Computed values

Task: estimate the r²SCAN+rVV10 result for the Rb-Ga-Sn compound RbGaSn$_{3}$ (space group I4mm).
Answer: V/N 29.4 Å³/atom

Task: estimate the HSE06+D3 result for cinnabar cadmium telluride.
Answer: V/N 29.7 Å³/atom
Experiment gives CdTe (F-43m) a volume of 34.01 Å³/atom (diffraction).

Task: estimate the LDA result for titanium silicide (Ti$_{5}$Si) (space group R32).
Answer: V/N 15.2 Å³/atom

Q: What does r²SCANh give for AgBe7Sn8As16 (space group I-4)?
A: The V/N is 22.6 Å³/atom.

Q: What does r2SCAN give for cobalt nickel germanide (CoNiGe) (space group P6$_{3}$/mmc)?
A: The V/N is 11.5 Å³/atom.

Task: estimate the r2SCAN result for the La-Cu-Zn compound LaCu$_{9}$Zn$_{2}$ (space group I4$_{1}$/amd).
Answer: V/N 13.9 Å³/atom

Q: What does r2SCAN give for manganese nickel silicide (MnNiSi$_{2}$) (space group P2$_{1}$)?
A: The V/N is 11.3 Å³/atom.

Q: What does r2SCAN give for lanthanum platinum boride (LaPt$_{6}$B$_{2}$) (space group P6/mmm)?
A: The V/N is 16.9 Å³/atom.